| Crystal | Symmetry | System | observed | Method | Remark | Result |
|---|---|---|---|---|---|---|
| Si3B2N6 | P31m | - | - | PBE | - | calculated density 3.20 g/cc; formation energy ΔEcp relative to the most competing phases 289 meV/atom; atomization energy per atom 6.10 eV atom⁻¹ |
| Tl3CdSbO5 | P-1 | - | - | r2SCAN+rVV10 | - | calculated density 8.72 g/cc; atomization energy per atom 3.72 eV atom⁻¹ |
| IrHfGe | P-62m | - | - | PBEsol | - | mean atomic volume 16 Å^3/atom |
| Co2Rb2O5 | C2 | - | - | r2SCAN+U | - | magnetic moment per atom 0.0 μB per atom |
| Cu2S | P-3m1 | - | Cu2S (chalcocite, P21/c): density = 5.6 g/cm³ (293 K); Cu2S (phase not stated): cohesive energy = 3.55 eV per atom (heats of formation) | r2SCAN+rVV10 | - | calculated density 6.33 g/cc; formation energy ΔEcp relative to the most competing phases 278 meV/atom; atomization energy per atom 3.72 eV atom⁻¹; electronic DOS g(EF) 0.28 per eV per atom |
| OsFeO4 | P2/c | - | - | r2SCAN+U | - | bulk modulus K 215 GPa |
| fluorite-type BaBr2 | - | - | BaBr2 (Pnma): formation enthalpy = -180.38 kcal/mol (298 K) | r2SCAN+rVV10 | - | formation enthalpy -2.5 eV atom⁻¹ |
| TlCrCl3 | Cmcm | - | - | PBE | - | calculated density 4.36 g/cc; formation energy ΔEcp relative to the most competing phases 41 meV/atom; atomization energy per atom 3.10 eV atom⁻¹ |
| TlReO4 | I41/a | - | TlReO4 (P21/c): volume = 18.22 Å³/atom (diffraction) | r2SCAN+rVV10 | - | mean atomic volume 18 Å^3/atom |
| Sn2YNaSe4 | C2/m | - | - | HSEsol | - | calculated E_gap 1.4 eV |
| Pt4KSi3 | P4/mmm | - | - | r2SCAN | - | formation enthalpy -0.6 eV atom⁻¹ |
| AlGd2Ge2 | Immm | - | AlGd2Ge2 (C2/c): volume = 21.62 Å³/atom (diffraction) | r2SCAN | - | mean atomic volume 22 Å^3/atom |
| VSnO4 | Cmmm | - | - | r2SCAN+U | - | calculated lowest direct bandgap 1.27 eV |
| Ga4Y3 | Cmcm | - | - | PBE | - | calculated density 5.75 g/cc; formation energy ΔEcp relative to the most competing phases 55 meV/atom; atomization energy per atom 3.92 eV atom⁻¹; electronic DOS g(EF) 0.64 per eV per atom |
| Gd2NCl2 | P-3m1 | - | - | r2SCAN+rVV10 | the magnetic order is undecided | magnetic moment per atom 2.9 μB per atom |
| TiFe3Ba4O12 | Im-3 | - | - | r2SCAN | - | energetic preference for ferromagnetism over the lowest-lying alternative ordering 10 meV per magnetic atom |
| NiHfSi3 | Cmmm | - | - | r2SCAN | - | mean atomic volume 15 Å^3/atom |
| ZnAu3 | P4/mbm | - | - | r2SCAN | - | calculated density 16.27 g/cc; formation energy ΔEcp relative to the most competing phases 24 meV/atom; atomization energy per atom 3.06 eV atom⁻¹; electronic DOS g(EF) 0.27 per eV per atom |
| GaLi5Se4 | I-42m | - | - | a learned potential, harmonic, on a structure that the potential relaxed and DFT didn't | - | wavenumber of the lowest-lying q = 0 optical phonon computed with an ML potential (negative for an unstable mode) 96 1/cm; ML-potential frequency of the top Gamma-point phonon excluding the LO shift 442 1/cm; lowest cell-doubling zone-boundary phonon frequency (MLIP, imaginary modes shown as negative) 41 1/cm; imaginary soft-mode frequency from an ML potential (most negative value, 0 if none) 0 1/cm; maximum phonon frequency (machine-learning potential) 444 1/cm; average vibrational frequency calculated with a machine-learned force field 234 1/cm |
| Ce2NTe | R-3m | - | - | r2SCAN | - | formation enthalpy -1.6 eV atom⁻¹ |
| Li2CaBeF6 | Cmc21 | - | - | r2SCAN | - | magnetic moment per atom 0.0 μB per atom |
| Co2NiNaO6 | C2/m | - | - | r2SCAN | the magnetic order is undecided | maximum local magnetic moment 0.43 μB; magnetisation μ0M 0.10 T; magnitude of the spin polarisation P at the Fermi energy 100 %; energetic preference for ferromagnetism over the lowest-lying alternative ordering 0.0 meV per magnetic atom |
| TcMnLiBr6 | P312 | - | - | r2SCAN+U+rVV10 | the magnetic order is undecided | maximum local magnetic moment 4.54 μB; magnetisation μ0M 0.00 T |
| AuPdNpGe2 | I-4m2 | - | - | PBE | - | mean atomic volume 20 Å^3/atom |
| NiLu | Cmcm | - | - | r2SCAN | - | formation energy ΔEcp relative to the most competing phases -44 meV/atom; electronic DOS g(EF) 0.63 per eV per atom |
| cubic C3N4 | - | ISPIN = 1 | C3N4 (cubic (c-C3N4), primitive): density = 2.62 g/cm³ (X-ray density, recovered to ambient, X-ray diffraction) | r2SCAN | - | calculated density 3.84 g/cc; atomization energy per atom 5.31 eV atom⁻¹ |
| Sc5B10C4 | P2/m | - | - | r2SCAN | - | calculated density 3.45 g/cc; formation energy ΔEcp relative to the most competing phases 20 meV/atom; atomization energy per atom 6.61 eV atom⁻¹; electronic DOS g(EF) 0.24 per eV per atom |
| FeNiK2O4 | I-4 | start: HSE06 | - | DFT (HSE06) | - | HSE06 starting-point band gap for G0W0 2.87 eV |
| Sn3FeMn2 | Cmmm | - | - | PBE | - | magnetic moment per atom 1.0 μB per atom |
| Nb2ClF7 | Cm | - | - | r2SCAN+rVV10 | - | formation enthalpy -3.0 eV atom⁻¹ |
| ZrTiAs | P4/nmm | - | - | r2SCAN | - | mean atomic volume 18 Å^3/atom |
| PdCl2 | C2/m | - | - | PBE | - | calculated E_gap 0.9 eV |